wurtzite mercury telluride, +1.5% biaxial strain in the (11-20) plane
functional: LDA
volume: 34.1 Å³ per atom
measured: unstrained HgTe (F-43m): volume = 33.70 Å³/atom (diffraction)

LuYSi₂O₇ in C2
functional: GGA-PBEsol
volume: 12.7 Å³ per atom